DFT results

Pt3PdSi4 (Pmc21), -0.5% uniaxial strain along [100] by DFT-PBE => density of states within about 0.4 eV of the Fermi level 0.252 states/eV per atom
GaAlSe3 (R3c) by DFT-PBE => energy of formation -0.59 eV/atom
PbCa3F8 (#221) by DFT-PBE => static permittivity 11.5
Ru2SrBaO6 (#38) by PW91 => density of states within about 0.2 eV of the Fermi level 0.648 states/eV per atom
GaAlNAs (Pmm2) by DFT-PBEsol => lattice constant a 3.497 Å, lattice constant b 3.627 Å, lattice constant c 5.050 Å, density 4.814 g/cm³, mean distance to the nearest neighbour 2.091 Å, shortest distance from As to its first shell of neighbours 2.366 Å
Cu2RuTa (#123) by PET-OMat-S (machine-learned potential) => volume 13.9 Å³/atom
V3CrO8 (Immm) by SevenNet-l3i5 (machine-learned potential) => volume 10.4 Å³/atom
HgZn5Se2Te4 (#156) by DFT-PBE (remark: doubtful) => shear modulus (Hill average) 18.16 GPa, Young's modulus (Hill average) 47.90 GPa, elastic constant C11 66.48 GPa, elastic constant C12 36.76 GPa, elastic constant C13 25.18 GPa, elastic constant C33 89.68 GPa
Ni2Cu3 (R-3m) by DFT-PBE => calculated band gap 0.00 eV
vanadium nitride (#194) by PET-OMat-S (machine-learned potential) => energy relative to the WC type structure 133.4 meV/atom
HfSi2O6 (C2), on the lattice of GeSi2O6 by DFT-r2SCAN => calculated smallest direct gap 6.008 eV
LiSbHf2O6 (I-42m) by DFT-PBEsol => calculated band gap 1.79 eV
BeS (P63/mmc) by DFT-PBE => lowest optical phonon at the zone centre (negative if imaginary) -217.5 cm⁻¹, mean electronic relative permittivity 9.081, long-wavelength refractive index (mean over directions) 3.014, birefringence (extraordinary less ordinary index) 0.134
SnZn2SiO6 (#146), +2% biaxial strain in the (11-20) plane by rigid-ion Morse (force field) => energy relative to the unstrained cell 8.554 meV/atom, mean in-plane stress, positive in tension 6.614 GPa
Re2Mo2SeTe7 (Pm) by rVV10 => density of states within about 0.4 eV of the Fermi level 0.480 states/eV per atom
Ga5VTi (#26), +2% biaxial strain in the (010) plane, other dimensions held by DFT-PBEsol => density of states within about 0.4 eV of the Fermi level 0.505 states/eV per atom
SiC (P3m1) by MACE-MPA-0 (machine-learned potential) (remark: doubtful: it relaxed to a cell whose proportions differ from the given one's by over 8%) => energy of formation 0.46 eV/atom; vs lab value: SiC (phase not stated): formation enthalpy = -15 kcal/mol, or -0.325 eV/atom (298 K)
AlGaP2 (#160) by DFT-PBEsol => lattice constant a 3.857 Å, lattice constant c 18.89 Å, density 3.246 g/cm³, mean distance to the nearest neighbour 2.361 Å, shortest distance from Al to its first shell of neighbours 2.362 Å, longest distance from Al to its first shell of neighbours 2.367 Å
NiPtCo2P2 (#189) by DFT (LDA) => calculated band gap 0.00 eV
InAuCl4 (#12), at 1 GPa by DFT-HSE06 => calculated smallest direct gap 2.357 eV
lanthanum lutetium oxide (#12), +2% uniaxial strain along [100] by DFT-PBEsol => energy relative to the unstrained cell 1.733 meV/atom, uniaxial stress, positive in tension 2.011 GPa
L21 InMnNi2 by AM05 => net moment 1.04 μB/atom; vs lab value: saturation moment per atom = 1.1 μB (powder, ground-state spontaneous magnetisation)
FeCo2Pd (P-6m2) by PET-OMat-S (machine-learned potential) (remark: without LO-TO splitting) => top optical phonon 259 cm-1
Al3ScN4 (#156), at 16 GPa by DFT-PBEsol (remark: without LO-TO splitting) => top optical phonon 859 cm-1
NaCuS (P4/nmm), on the lattice of NaCuSe by PET-OMat-S (machine-learned potential) => bulk modulus 19 GPa
Al3Sc5N8 (#187), P-6m2 order with 75% unlike pairs by DFT-PBEsol => volume 12.0 Å³/atom
Cr4GaAlC2 (P-6m2), +0.5% biaxial strain in the (0001) plane by DFT-PBE => calculated band gap 0.00 eV
Ge2SSe3, two-dimensional crystal, on the lattice of Sn2SSe3 by rSCAN (remark: doubtful) => ionization energy 6.72 eV
B2 CuTi (#221), started as CsCl type by SevenNet-0 (machine-learned potential) => energy of formation -0.09 eV/atom; vs lab value: CuTi (P4/nmm): formation enthalpy = -22.2 kJ/mol (powder, calorimetry)
SnGeO4 (#65), +1% biaxial strain in the (001) plane by rigid-ion Morse (force field) => volume 10.8 Å³/atom
ScYN2 (#123) by DFT (LDA) (remark: doubtful) => shear modulus (Hill average) 149.6 GPa, Young's modulus (Hill average) 358.7 GPa, elastic constant C11 394.8 GPa, elastic constant C12 103.9 GPa, elastic constant C13 95.51 GPa, elastic constant C33 409.7 GPa
MoSi2C3 (P3m1), +1.5% biaxial strain in the (0001) plane by WC => volume 11.5 Å³/atom